DFT results

compound & space group & method & remark & volume [Å³/atom] & measured \\
\hline
ordered Zr0.5Ti0.5Ge & P-6m2, hexagonal & DFT (PBE) & - & 19.1 & - \\
AuZn & P6_3/mmc, hexagonal & SevenNet-l3i5 (machine-learned potential) & - & 19.3 & AuZn (Pm-3m): volume 15.58 Å³/atom (diffraction) \\
PtNiGeSi & Pmc21 & DFT (PBEsol) & - & 14.0 & - \\
RuCo3Al4 & P4/mmm, tetragonal & SevenNet-0 (machine-learned potential) & - & 12.2 & - \\
cubic barium dichloride & Fm-3m, cubic & DFT (PBE) & - & 33.6 & volume 32.95 Å³/atom (diffraction) \\
WMoGe2Si2 & C2/m, monoclinic & PET-OMat-S (machine-learned potential) & - & 14.5 & - \\
Nb4CoSi & P4/mcc & r2SCAN meta-GGA & - & 15.9 & - \\
ordered InSe0.5S0.5 & Pmn2_1, orthorhombic & PET-OMat-S (machine-learned potential) & doubtful: it relaxed to a cell whose proportions differ from the given one's by over 8% & 27.9 & - \\